DFT results

[AM05] Zn₃In₂S₆ (P3m1): volume = 21 Å³/atom [experimental value: volume = 22.29 Å³/atom (diffraction)]
[BEEF-vdW] Pd2TiIn (Fm-3m): magnetic moment = 0.0 μB/atom